DFT results

According to DD-r²SCANH with spin-orbit coupling, ordered Ga0.875Al0.125P (F-43m, No. 216) has a computed energy gap of 2.4 eV.

According to DFT (r2SCAN), Y3BiTe2 (C2/m, No. 12) has a computed energy gap of 0.0 eV.

At the hybrid DFT (HSE06) level, Ca3Al3SbSi2O14 (P321, No. 150) shows a computed energy gap of 6.0 eV.

At the r²SCAN+rVV10 level, Bi2O2(SO3) (P1) shows a computed energy gap of 2.4 eV.

According to r²SCANh, La24BiGa7O48 (Cm, No. 8) has a computed energy gap of 3.7 eV.

According to hybrid DFT (HSE06), lithium magnesium orthosilicate (Li2MgSiO4) (Pc, No. 7) has a computed energy gap of 6.9 eV.

According to hybrid DFT (HSE06), Ba2PtO3 (Immm, No. 71) has a computed energy gap of 1.7 eV.

At the DD-RSH-CAM with spin-orbit coupling level, La6Ga11TaO28 (C2, No. 5) shows a computed energy gap of 6.7 eV.

At the hybrid DFT (HSE06) level, Zn2FeSbO6 (R3, No. 146) shows a computed energy gap of 3.7 eV.

According to hybrid DFT (HSE06), Ir4Sn5 (P-4c2) has a computed energy gap of 0.0 eV.

According to hybrid DFT (HSE06), andalusite-type Al2GeO5 has a computed energy gap of 5.7 eV.

According to DFT (r2SCAN), Hf7MoO16 (P1, No. 1) has a computed energy gap of 1.7 eV.

At the hybrid DFT (HSE06) level, Ca3Zn2P4 (C2/m, No. 12) shows a computed energy gap of 0.1 eV.

At the DFT (r2SCAN) level, Ta3Al (Cmcm, No. 63) shows a computed energy gap of 0.0 eV. Experiment gives Ta3Al (phase not stated) a band gap of 0 eV (metallic, no gap).

According to DD-RSH-CAM with spin-orbit coupling, PbSb2O6-type calcium metaantimonate has a computed energy gap of 6.7 eV. Measurements on it find a band gap of 5.0 eV (powder, optical).

According to hybrid DFT (HSE06), AgCd2InS4 (Cm, No. 8) has a computed energy gap of 1.2 eV.